First-principles data

Formula  Symmetry  Case  Functional  Remark  Result  experimental value
Ga2PSb  C2/m  -  GGA-PBEsol  -  volume 20 Å³ per atom  -
D022 NbAl3  I4/mmm  Pb substituting for Nb, 1 in 9  r²SCAN  -  lattice parameter along the a axis 3.884 Å; unit-cell parameter c 8.610 Å; mean distance between the dopant and its 12 nearest neighbours 2.953 Å; per-atom volume change ΔV/V0 3.027 %  -
MgLa3Al2  P4/mmm, tetragonal  (110)-oriented surface, 10.6 Å film  HSE  -  calculated E_gap 0.0 eV  -
YPdAs  -  (100) film, about 14 Å thick (on the ordered crystal's own axes), with Sc for the outermost Y  GGA-PBEsol  -  density of states within about 0.2 eV of the Fermi energy 0.265 states/eV per atom  -
HfTi7Mo6  Pm  -  r²SCAN  -  density of states within about 0.4 eV of the Fermi energy 1.363 states/eV per atom; Ti4Mo3–Hf4Mo3 mixing energy (R-3m endmembers as reference) 2.400 meV per atom  -
Pd8SbP2  C2/m, monoclinic  (100)-oriented surface, 10.6 Å film  PET-OMAD-S (machine-learned potential)  -  surface energy per unit area 1.2 J/m^2  -
TiNb3C2As2  P3m1  -  r²SCAN  -  density of states within about 0.4 eV of the Fermi energy 0.297 states/eV per atom  -
Ca2Mn3ReO16  Cm, monoclinic  -  PET-OMAD-S+D3(BJ) (machine-learned potential)  -  Hill shear modulus 12.92 GPa; polycrystalline Young's modulus (Hill) 32.42 GPa; highest phonon frequency at q = 0 for the cell used in the calculation 1026 1/cm; CaMn2O8–CaRe2O8 mixing energy (P-3m1 endmembers as reference) 1.308 meV per atom; isotropic Poisson ratio (VRH) 0.255  -
LaPt3B  P4mm, tetragonal  -  GGA-PBEsol  -  formation enthalpy -0.9 eV/atom  -
V3NiO8  C2, monoclinic  -  HSE  doubtful  largest local spin magnetic moment μ_spin 1.734 μB  -
Ba2NiGe  R3m, rhombohedral  (11-20)-oriented surface, 6.4 Å film  GGA-PBEsol  -  surface energy per unit area 0.6 J/m^2  -
α-aluminum trifluoride  -  Cl dopant on a F site, 1 in 24  GW (G0W0@r²SCAN)  -  calculated width of the largest electronic gap close to EF 10.45 eV; calculated gap between the highest occupied and lowest unoccupied levels 10.45 eV  undoped AlF3 (R-3c): band gap 11.0 eV (approximate value)
MnFe2Co8Ni  Cmm2, orthorhombic  -  HSE  -  calculated E_gap 0.0 eV  -
AlB3N2P2  Cm  sheet, 2 layers  rev-vdW-DF2  doubtful  EA 4.0 eV  -
RbAuS2  Cmcm, orthorhombic  (100)-oriented surface, 5.7 Å film  r²SCAN  -  surface energy per unit area 0.2 J/m^2  -
SnGe2  Cmcm, orthorhombic  (001)-oriented surface, 13.7 Å film, hydrogen-capped  GGA-PBEsol  -  calculated E_gap 0.0 eV  -
Mn2CuAs2O8  P-1, triclinic  (001)-oriented surface, 6.2 Å film  HSE12  -  EA 4.1 eV  -
Li5NbO5  C2/c, monoclinic  neutral Li-on-Nb antisite defect, 44-atom cell  DD-RSH-CAM  doubtful  calculated width of the largest electronic gap close to EF 3.947 eV  -
NbVO5  P21/m  -  r²SCAN+D3(BJ)  -  calculated E_gap 2.1 eV  -
cesium selenate  Fmmm, orthorhombic  -  r²SCAN  -  volume 17 Å³ per atom  Cs2SeO4 (Pnma): volume 21.58 Å³/atom (diffraction)
InBiTe2  R-3m, rhombohedral  (11-20)-oriented surface, 4.5 Å film  PET-OMat-S (machine-learned potential)  -  surface energy per unit area 0.2 J/m^2  -
Y2CoIn2  C2/m  -  PET-OMat-S (machine-learned potential)  -  K0 59 GPa  -
PdSnSe2  R-3m, rhombohedral  (11-20)-oriented surface, 3.9 Å film  r²SCAN  -  E_vac − EF 4.7 eV  -
silver tetrathiophosphate  Pmn2_1, orthorhombic  C dopant on a S site (site 2 of 3), 1 in 16  HSE  -  lattice parameter along the a axis 7.630 Å; unit-cell parameter b 6.871 Å; unit-cell parameter c 6.522 Å; avg. dopant–NN distance 1.730 Å; per-atom volume change ΔV/V0 -2.828 %  -
Cd4Se3Te  Pc, monoclinic  -  TASK  -  calculated width of the largest electronic gap close to EF 1.844 eV; calculated gap between the highest occupied and lowest unoccupied levels 1.844 eV  -
Co7Si  Fm-3m, cubic  Sb dopant on a Si site, 1 in 4  r²SCAN  doubtful  net magnetic moment of the simulation cell (spin only) 47.05 μB  -
Cd5S3Te2  R3m, rhombohedral  -  r²SCAN  doubtful: the gap is so narrow that the bands may be inverted  hole effective mass (harmonic mean over directions) 0.239 m0  -
Pd5Al2  C2/c, monoclinic  (001)-oriented surface, 3.6 Å film  EAM (force field)  -  surface energy per unit area 1.8 J/m^2  -
Y3CuGa2Al3  P-62m  (10-10) surface, 12.0 Å film  r²SCAN  -  density of states within about 0.2 eV of the Fermi energy 0.419 states/eV per atom  -
Ti3Zn3N  Fd-3m  In substituting for Zn (6-fold site), 1 in 12  MS-PBEl  -  density of states within about 0.4 eV of the Fermi energy 0.671 states/eV per atom  -
Ga2Al3N5  C2/m, monoclinic  (100)-oriented surface, 9.8 Å film  HSE  -  mean nearest-neighbour (NN) spacing 1.963 Å; vertical distance between the film's topmost and bottommost nuclei 9.431 Å; min. internuclear distance 1.851 Å  -
ScTi3  Pmmn, orthorhombic  (001)-oriented surface, 10.4 Å film  DFT-LDA  doubtful: it includes the strain energy of another functional's geometry  surface energy per unit area 1.8 J/m^2  -